Calculated properties

We ran r2SCAN meta-GGA on CrSnNbO6 (P42nm) and found that its bulk modulus B is 221 GPa.
When RhBe7Hg32Se40 (No. 81) is calculated with r2SCAN+rVV10, the bulk modulus B is 57 GPa.
We ran r2SCAN meta-GGA on Si2SeS3 (No. 5) and found that its bulk modulus B is 17 GPa.
We ran r2SCAN meta-GGA on La8RuTa7O31N (P1) and found that its bulk modulus B is 133 GPa.
When CoAs (No. 62) is calculated with r2SCAN meta-GGA, the bulk modulus B is 162 GPa. As measured, it has a bulk modulus of 123 GPa (MnP-type orthorhombic, high-pressure diffraction).
We ran r2SCAN meta-GGA on InGa2AlO6 (P21/m) and found that its bulk modulus B is 172 GPa.
We ran r2SCAN+U on MnFeRhSb2P6O24 (No. 146) and found that its bulk modulus B is 78 GPa.
We ran r2SCAN meta-GGA on Ta2Ce2C3 (No. 166) and found that its bulk modulus B is 106 GPa.